the Al3Pt2Rh (110) surface (P4/mmm, no. 123) (film 6.2 angstroms in thickness) was studied in optB88-vdW, where its density of states N(E) averaged over approximately EF ± 0.2 eV equals 0.434 states/eV per atom.
Within MS-PBEl, Ru4IrNiAl4 (P4mm) is found to have a density of states N(E) averaged over approximately EF ± 0.2 eV of 0.765 states/eV per atom.
The (010) surface of Mn3Fe2Co (Cmm2) (3.9 Å film) was studied in DFT-PBEsol (remark: doubtful), where its density of states N(E) averaged over approximately EF ± 0.2 eV equals 1.121 states/eV per atom, its spin polarisation of the electronic states near the Fermi level equals -11.28 % and its highest spin moment of any atom equals 2.832 Bohr magnetons.
Within hybrid DFT (HSE06), the Ga2ZnY3 (110) surface (P4/mmm, no. 123) (film 7.4 angstroms in thickness) (remark: doubtful: the cell's symmetry or starting geometry may have kept it from a lower structure) is found to have a density of states N(E) averaged over approximately EF ± 0.2 eV of 0.611 states/eV per atom.
Within vdW-DF-cx, the (110) surface of MgRuCoSi (F-43m) (12.3 Å film) is found to have a density of states N(E) averaged over approximately EF ± 0.2 eV of 0.873 states/eV per atom.
Within hybrid DFT (HSE06), Mn3Ga (P63/mmc) (remark: not the ground state) is found to have a density of states N(E) averaged over approximately EF ± 0.2 eV of 0.379 states/eV per atom, a spin polarisation of the electronic states near the Fermi level of -45.00 % and a highest spin moment of any atom of 3.399 Bohr magnetons. As measured, Mn3Ga (I4/mmm) has an ordered moment of 2 μB (powder, for Mn, neutron diffraction).
Within DFT-PBEsol, a (100) film of BaNi2Si (about 10 Å thick, with La for the outermost Ba) is found to have a density of states N(E) averaged over approximately EF ± 0.2 eV of 0.781 states/eV per atom.
A slab model of the (100) surface of SnNi2Y2 (film thickness ~7 Å, plane indexed on the ordered lattice, Cu replacing the outermost Ni atoms) was studied in vdW-DF-C09, where its density of states N(E) averaged over approximately EF ± 0.2 eV equals 0.611 states/eV per atom.
Within DFT (r2SCAN), the Cu2Ni2Co (0001) surface (P-3m1, no. 164) (film 10.2 angstroms in thickness) is found to have a density of states N(E) averaged over approximately EF ± 0.2 eV of 0.760 states/eV per atom, a spin polarisation of the electronic states near the Fermi level of -58.20 % and a highest spin moment of any atom of 1.981 Bohr magnetons.
C40 TaSi2 (P6422, no. 181) was studied in DFT-PBEsol, where its density of states N(E) averaged over approximately EF ± 0.2 eV equals 0.340 states/eV per atom.
A slab model of the (100) surface of Au3Mn (film thickness ~8 Å) was studied in hybrid DFT (HSE06) (remark: doubtful), where its density of states N(E) averaged over approximately EF ± 0.2 eV equals 0.348 states/eV per atom.
Within optB88-vdW, the ZnCuMg4 (100) surface (I422, no. 97) (film 16.4 angstroms in thickness) (remark: doubtful) is found to have a density of states N(E) averaged over approximately EF ± 0.2 eV of 0.404 states/eV per atom.